DFT (PBEsol) gives a neutral arsenic-site vacancy (next to 1 Ga and 3 In) in In₃GaP₂As₂ [#156] (32-atom cell) an average outward movement of the atoms coordinating the defect site of -0.135 Å and a displacement d_max of the most displaced host atom of 0.462 Å. PBE0@PBE predicts that W₃MoS₈ [#187] has a computed maximum bandgap in the neighbourhood of the Fermi energy of 2.028 eV and a computed E_LUMO − E_HOMO of 2.028 eV. In experiments on Mo0.25W0.75S2 (alloy, P63/mmc), the band gap is 2.27 eV (1 layer, 300 K, scanning tunnelling spectroscopy).